DFT results

At the PET-MAD-S 1.6 (machine-learned potential) level, TiMoN2 [P-6m2] shows a shear modulus (Hill average) of 174.7 GPa, a Young's modulus (Hill average) of 436.3 GPa, an elastic constant C11 of 459.7 GPa, an elastic constant C12 of 154.2 GPa, an elastic constant C13 of 211.5 GPa and an elastic constant C33 of 563.3 GPa.
At the GFN1-xTB (tight binding) level, Co2NiSi6 [P-3m1, #164] shows a volume of 14.0 Å³/atom.
At the PBEsol level, ordered Hf0.5Ti0.5N [P-6m2, #187] (-3% biaxial strain in the (10-10) plane) shows a density of states within about 0.2 eV of the Fermi level of 0.669 states/eV per atom, a spin polarisation near the Fermi level of 9.37 %, a largest spin moment on one atom of 0.287 μB and a mean in-plane stress, positive in tension of -20.71 GPa.
At the PET-OMat-S (machine-learned potential) level, B4Ge [R-3m, #166] (remark: without LO-TO splitting) shows a top optical phonon of 884 cm-1.
At the PET-OMat-S (machine-learned potential) level, O2V(R) (remark: doubtful: it relaxed to a cell whose proportions differ from the given one's by over 8%) shows a lowest optical phonon at the zone centre (negative if imaginary) of 172.2 cm⁻¹.
At the PET-OMat-S (machine-learned potential) level, La2CoIn8 [P4/mmm] shows an elastic constant C44 of 29.41 GPa, a Poisson's ratio (Hill average) of 0.270, a longitudinal speed of sound in a polycrystal of 3.603 km/s, a transverse speed of sound in a polycrystal of 2.023 km/s and an elastic Debye temperature of 228.3 K.
At the GFN1-xTB (tight binding) level, ZrSe2 [Pa-3] shows an energy relative to the P42/nmc structure of -82.07 meV/atom.
At the r2SCAN level, LaNiGa2 [Cmmm] (at 9 GPa) shows a longest distance from La to its first shell of neighbours of 3.273 Å and a change in volume of -8.007 %.
According to HSE06, ScCuCr2S4 [P4/mmm] has a net moment of 0.00 μB/atom.
According to PBEsol, MgCdSn2O6 [R3] (-1% biaxial strain in the (0001) plane) has a hole mass (harmonic mean over directions) of 2.086 m_e, an energy relative to the unstrained cell of 2.755 meV/atom and a mean in-plane stress, positive in tension of -3.429 GPa.
At the HSE06@PBE level, Al2GaN2P [P21, #4] (+3% uniaxial strain along [100], other dimensions held) shows a computed smallest direct gap of 3.368 eV.
At the r2SCAN level, Cd3CuO4 [C2/m, #12] shows a density of states within about 0.2 eV of the Fermi level of 0.075 states/eV per atom, a spin polarisation near the Fermi level of -92.80 % and a largest spin moment on one atom of 0.649 μB.
According to PET-OMat-S+D3(BJ) (machine-learned potential), In2Al2BAs5 [Cm] (-3% biaxial strain in the (001) plane) has a volume of 21.9 Å³/atom.
According to PBE, zinc-blende GaSb [F-43m] (+3% uniaxial strain along [110], other dimensions held) has an energy relative to the unstrained cell of 6.579 meV/atom and a uniaxial stress, positive in tension of 2.409 GPa.
According to MACE-MPA-0+D3(BJ) (machine-learned potential), hexagonal Si2W [P6222, #180] (-1.5% biaxial strain in the (0001) plane) has a lowest optical phonon at the zone centre (negative if imaginary) of 133.2 cm⁻¹.
According to SevenNet-l3i5+D3(BJ) (machine-learned potential), SnTe2 [I-42d, #122] has an energy of formation of -0.06 eV/atom.
According to PET-MAD-S 1.6 (machine-learned potential), CdLiPdSn [F-43m, #216] (remark: without LO-TO splitting) has a top optical phonon of 310 cm-1.
According to GFN1-xTB (tight binding), WMoSe6 [Pmma] (at 2 GPa) (remark: doubtful: it relaxed to a cell whose proportions differ from the given one's by over 8%) has a volume of 29.8 Å³/atom.
At the PBE level, O4TaY [P21, #4] (+1% biaxial strain in the (010) plane) shows a volume of 12.3 Å³/atom. Experiment gives unstrained O4TaY (P2/c) a volume of 12.22 Å³/atom (diffraction).
At the GW (G0W0@PBE) level, ScInGa2O6 [P-3m1] shows a computed band gap of 3.69 eV.
According to PBE, ordered Hf0.5Zr0.5GeO4 [P2, #3] (on the lattice of HfZrTi2O8) has a mean distance to the nearest neighbour of 1.957 Å and a mean distance from the Ge site to its 6 nearest neighbours of 1.973 Å.
At the GFN1-xTB (tight binding) level, zinc-blende AlP [F-43m] (+1.5% biaxial strain in the (001) plane) shows an energy relative to the unstrained cell of 2.896 meV/atom and a mean in-plane stress, positive in tension of 1.396 GPa.
According to LDA, BiCa2LiO12Ti4 [I4/mmm, #139] (at 4 GPa) has a volume of 10.9 Å³/atom.
According to PBEsol, NbO6RuSr2 [I4/m, #87] (+0.8% biaxial strain in the (001) plane) has a volume of 12.5 Å³/atom.